| formula | space group | case | method | result | lab value |
|---|---|---|---|---|---|
| rhombohedral barium calcium germanide (BaCa3Ge8) | R32 | ε_[0001] = -1.5%, uniaxial | r2SCAN meta-GGA | lattice constant a 9.576 Å; lattice constant c 11.11 Å; density 4.736 g/cm³; mean distance to the nearest neighbour 2.705 Å; shortest distance from Ge to its first shell of neighbours 2.470 Å; longest distance from Ge to its first shell of neighbours 2.508 Å | - |
| orthorhombic intermetallic CaPdCu | Imma | - | r2SCAN meta-GGA | lattice constant a 5.101 Å; lattice constant b 5.570 Å; lattice constant c 7.471 Å; density 6.573 g/cm³; mean distance to the nearest neighbour 2.751 Å | - |
| rhombohedral WMoSi3C5 | R3m | - | r2SCAN meta-GGA | lattice constant a 3.098 Å; lattice constant c 41.02 Å; density 6.198 g/cm³; mean distance to the nearest neighbour 1.918 Å | - |
| PtAl4Si | R-3m | - | r2SCAN meta-GGA | lattice constant a 4.223 Å; lattice constant c 20.36 Å; density 5.245 g/cm³; mean distance to the nearest neighbour 2.516 Å | - |
| trigonal In3Ga5Se5S3 | P3m1 | pressure: 2 GPa | r²SCAN+D3(BJ) | lattice constant a 3.750 Å; lattice constant c 31.24 Å; density 5.169 g/cm³; mean distance to the nearest neighbour 2.458 Å; shortest distance from Ga to its first shell of neighbours 2.371 Å; longest distance from Ga to its first shell of neighbours 2.584 Å | - |
| rhombohedral calcium tin oxide (CaSnO3) | R-3 | -2% (0001) biaxial strain | r2SCAN meta-GGA | lattice constant a 5.392 Å; lattice constant c 15.58 Å; density 5.251 g/cm³; mean distance to the nearest neighbour 2.083 Å; shortest distance from O to its first shell of neighbours 2.038 Å; longest distance from O to its first shell of neighbours 2.448 Å | unstrained CaSnO3 (R-3): a = 5.487, c = 15.287 Å (diffraction); unstrained CaSnO3 (perovskite type, Pnma): density 5.572 g/cm³ (X-ray cell volume) |
| CrB-type YGe | Cmcm | ε_[100] = -3.6%, uniaxial | r2SCAN meta-GGA | lattice constant a 4.126 Å; lattice constant b 10.79 Å; lattice constant c 4.034 Å; density 5.973 g/cm³; mean distance to the nearest neighbour 2.837 Å; shortest distance from Ge to its first shell of neighbours 2.733 Å | YGe (Cmcm): a = 4.262, b = 10.694, c = 3.941 Å (powder, diffraction, on the paper's own axes) |
| rhombohedral Rb3WO3F3 | R3 | - | r2SCAN meta-GGA | lattice constant a 6.482 Å; lattice constant c 15.70 Å; density 4.755 g/cm³; mean distance to the nearest neighbour 2.181 Å; shortest distance from F to its first shell of neighbours 2.088 Å; longest distance from F to its first shell of neighbours 2.088 Å | - |
| Zr3TiS8 | R-3m | - | r²SCAN+D3(BJ) | lattice constant a 7.226 Å; lattice constant c 17.84 Å; density 3.570 g/cm³; mean distance to the nearest neighbour 2.492 Å; shortest distance from Zr to its first shell of neighbours 2.546 Å; longest distance from Zr to its first shell of neighbours 2.558 Å | - |
| orthorhombic LaTaN2O | Ima2 | - | DFT (PBEsol) | lattice constant a 7.861 Å; lattice constant b 5.766 Å; lattice constant c 5.739 Å; density 9.291 g/cm³; mean distance to the nearest neighbour 2.092 Å | - |
| T′-La2CuO4 | I4/mmm | - | r2SCAN meta-GGA | lattice constant a 3.991 Å; lattice constant c 12.62 Å; density 6.695 g/cm³; mean distance to the nearest neighbour 2.211 Å; shortest distance from Cu to its first shell of neighbours 1.996 Å; longest distance from Cu to its first shell of neighbours 1.996 Å | a = 3.814, c = 13.15 Å (tetragonal, tetragonal approximation of orthorhombic structure); La2CuO4 (Cmce): density 7.03 g/cm³ (single crystal, annealed in N2) |
| TaW2Mo | Immm | - | r2SCAN meta-GGA | lattice constant a 3.188 Å; lattice constant b 4.499 Å; lattice constant c 9.069 Å; density 16.46 g/cm³; mean distance to the nearest neighbour 2.745 Å; mean distance from Mo to its 8 nearest neighbours 2.749 Å | - |
| orthorhombic In2BiSbS6 | Pmn21 | +1.5% (100) biaxial strain | HSE06 hybrid DFT | lattice constant a 3.869 Å; lattice constant b 9.521 Å; lattice constant c 13.84 Å; density 4.905 g/cm³; mean distance to the nearest neighbour 2.548 Å; shortest distance from S to its first shell of neighbours 2.451 Å | - |
| orthorhombic GeSi7 | Pmm2 | - | DFT (PBEsol) | lattice constant a 3.863 Å; lattice constant b 7.726 Å; lattice constant c 5.446 Å; density 2.750 g/cm³; mean distance to the nearest neighbour 2.355 Å | - |
| AgAl2O3I | Cm | - | r2SCAN meta-GGA | lattice constant a 10.74 Å; lattice constant b 3.266 Å; lattice constant c 6.487 Å; density 4.993 g/cm³; mean distance to the nearest neighbour 1.987 Å; β of the conventional cell 100.1 ° | - |
| tetragonal CaYNO | P4/mmm | - | HSE06 hybrid DFT | lattice constant a 3.418 Å; lattice constant c 4.869 Å; density 4.640 g/cm³; mean distance to the nearest neighbour 2.417 Å | - |